Calculated properties

Calculations on a random substitutional alloy of V0.375Ge0.625O2 (P42/mnm) with r2SCAN+U yield a volume of 10 Å³/atom.
Calculations on NaZn2(SO3)2(OH)·H2O (P-1) with r2SCAN+rVV10 yield a volume of 11 Å³/atom.
With r2SCAN meta-GGA, we obtain for a random substitutional alloy of CuGa0.75B0.25Se2 (I-42d) a volume of 21 Å³/atom.
Calculations on a random substitutional alloy of Pb0.756Sr0.244Se (Fm-3m) with r2SCAN+rVV10 yield a volume of 29 Å³/atom.
Calculations on MnOs2F12 (P-1) with r2SCAN+U+rVV10 yield a volume of 13 Å³/atom.
With r2SCAN+U, we obtain for a random alloy of CaV0.375Sn0.625O3 (Pnma) a volume of 12 Å³/atom.
With r2SCAN meta-GGA, we obtain for brookite (TiO2) a volume of 11 Å³/atom. Experimentally, it has a volume of 10.72 Å³/atom (diffraction).
Calculations on a random substitutional alloy of Cu0.75Ag0.25AlTe2 (I-42d) with r2SCAN+rVV10 yield a volume of 28 Å³/atom.
With r2SCAN+U, we obtain for a random alloy of CaV0.75Sn0.25O3 (Pnma) a volume of 11 Å³/atom.
With r2SCAN+rVV10, we obtain for a random substitutional alloy of B0.625Al0.375N (P63/mmc) (remark: The cell didn't keep the structure that is given, since its atoms lie 0.38 Å (rms) from their sites, so its values are those of a distorted form) a volume of 9 Å³/atom.
Calculations on NiPt2O6 (P-31m) with r2SCAN meta-GGA yield a volume of 11 Å³/atom.
Calculations on a random alloy of Mg0.889Zn0.111Se (F-43m) with r2SCAN+rVV10 yield a volume of 26 Å³/atom.
With r2SCAN meta-GGA, we obtain for Ag2NiRhF8 (P2/m) a volume of 14 Å³/atom.
Calculations on PbAcO2Br (I4mm) with r2SCAN+rVV10 yield a volume of 23 Å³/atom.
With r2SCAN meta-GGA, we obtain for Ga4SnO8 (C2/m) a volume of 12 Å³/atom.
With r2SCAN meta-GGA, we obtain for a random alloy of Nb2Al0.25Ga0.75C (P63/mmc) a volume of 14 Å³/atom.